| Compound | Space group | Case | Theory | Remark | Result | measured |
|---|---|---|---|---|---|---|
| MgCd₂Te₃ | Imm2, No. 44 | temperature: 300 | Boltzmann equation in r2SCAN+rVV10 | - | mean lattice thermal conductivity at 300 K by the Boltzmann equation in r2SCAN 4.32 W/(m K); lattice thermal conductivity in its worst direction at 300 K by the Boltzmann equation in r2SCAN 4.03 W/(m K); ratio of the best direction's lattice thermal conductivity to the worst's at 300 K by the Boltzmann equation in r2SCAN 1.14; mean width of the phonons, as a share of their frequency, at 300 K by the Boltzmann equation in r2SCAN 1.77 %; share of the lattice thermal conductivity that is tunnelling between modes at 300 K by the Boltzmann equation in r2SCAN 1.55 % | - |
| Cu2ZnGeTe4 | I-42m | temperature: 300 | Boltzmann equation in r2SCAN | without scattering by electrons | mean lattice thermal conductivity at 300 K by the Boltzmann equation in r2SCAN 10.21 W/(m K); lattice thermal conductivity in r2SCAN at 300 K in the worst direction 9.15 W/(m K); ratio of the best direction's lattice thermal conductivity to the worst's at 300 K by the Boltzmann equation in r2SCAN 1.17 | thermal conductivity = 3.8 W/(m K) (295 K, less the electrons' part, room-temperature lattice conductivity) |
| 3R-silver gallium oxide | - | temperature: 300 | Boltzmann equation in r2SCAN | - | mean lattice thermal conductivity at 300 K by the Boltzmann equation in r2SCAN 23.32 W/(m K); lattice thermal conductivity in r2SCAN at 300 K in the worst direction 20.56 W/(m K); ratio of the lattice thermal conductivity in r2SCAN at 300 K in the best direction to that in the worst 1.4; mean width of the phonons, as a share of their frequency, in r2SCAN at 300 K 1.5 %; share of the lattice thermal conductivity that is tunnelling between modes at 300 K by the Boltzmann equation in r2SCAN 0.73 % | - |
| GeSiO4 | P3121 | temperature: 300 | Boltzmann equation in r2SCAN | - | mean lattice thermal conductivity at 300 K by the Boltzmann equation in r2SCAN 6.48 W/(m K); lattice thermal conductivity in its worst direction at 300 K by the Boltzmann equation in r2SCAN 4.97 W/(m K); ratio of the best direction's lattice thermal conductivity to the worst's at 300 K by the Boltzmann equation in r2SCAN 1.91; mean width of the phonons, as a share of their frequency, in r2SCAN at 300 K 1.5 %; share of the lattice thermal conductivity that is tunnelling between modes in r2SCAN at 300 K 5.67 % | - |